{"formula": "2H-tungsten(IV) selenide", "sg": "P6₃/mmc", "case": "biaxially strained by +3% in the (0001) plane", "xc": "r2SCAN+rVV10", "minimum optical phonon frequency ω_min at the Γ point (imaginary modes negative) [1/cm]": 21.14, "direction-averaged lattice contribution to the thermal conductivity at 300 K [W m⁻¹ K⁻¹]": 33.03, "300 K lattice thermal conductivity (LTC) transverse to the c axis [W m⁻¹ K⁻¹]": 48.35, "lattice thermal conductivity in the c direction at 300 K [W m⁻¹ K⁻¹]": 2.400, "isotropic average of the lattice thermal conductivity tensor at 300 K in the absence of isotopic disorder [W m⁻¹ K⁻¹]": 35.13, "expt.": "unstrained WSe2 (P63/mmc): thermal conductivity = 2.45 W/(m K) (along c, 295 K, time-domain thermoreflectance), thermal conductivity = 40 W/(m K) (in the basal plane, 295 K, time-domain thermoreflectance)"}